Simulation summary

PBEsol run on Y-Co-Zn compound Y3CoZn2 (space group P4/mmm), at 3 GPa (remark: doubtful: the average over energy may be far from the value at the Fermi level itself, and can even change the other way) finished: density of electronic states g(E) within roughly 0.2 eV on either side of the Fermi level = 0.779 states/eV per atom
PBEsol run on strontium peroxide (space group Pnma) finished: volume = 17.1 Å³/atom [measured: SrO2 (I4/mmm): volume 13.76 Å³/atom (diffraction)]
r2SCAN+D3(BJ) run on MoAg2 (space group Immm) (remark: doubtful) finished: maximum atom-resolved spin moment = 0.991 μB
r2SCAN+D4 run on C18H10S2 (space group P21/c) finished: calculated lowest direct bandgap = 2.486 eV
PBEsol run on Co-Pt-Ga compound CoPtGa8 (space group Cmmm) finished: volume = 17.6 Å³/atom
PET-OMat-S (machine-learned potential) run on V2Ti2O7 (space group C2/m) (remark: without LO-TO splitting) finished: ω_max(Γ) = 873 1/cm
vdW-DF3-opt1 run on NbWMoS6 (space group P3m1) finished: density of electronic states g(E) within roughly 0.2 eV on either side of the Fermi level = 0.298 states/eV per atom
MACE-MPA-0 (machine-learned potential) run on cesium technetium fluoride CsTcF6 (space group R-3m) finished: K0 = 16 GPa
HSE12s run on sodium scandium telluride NaScTe2 (space group P63/mmc) finished: calculated lowest direct bandgap = 2.230 eV
LAK run on B2 rhodium aluminide (space group Pm-3m), +1.5% equibiaxial strain in (001), other strain components zero finished: density of electronic states g(E) within roughly 0.2 eV on either side of the Fermi level = 0.295 states/eV per atom, ⟨vF⟩ = 5.303 10⁵ m/s, strain energy per atom = 8.477 meV atom⁻¹, mean in-plane stress (negative in compression) = 6.466 GPa
r²SCAN run on Zn2Sc3AlO8 (space group R-3m) finished: formation energy = -3.11 eV per atom
PBEsol run on GdScP2 (space group R-3m) finished: volume = 20.3 Å³/atom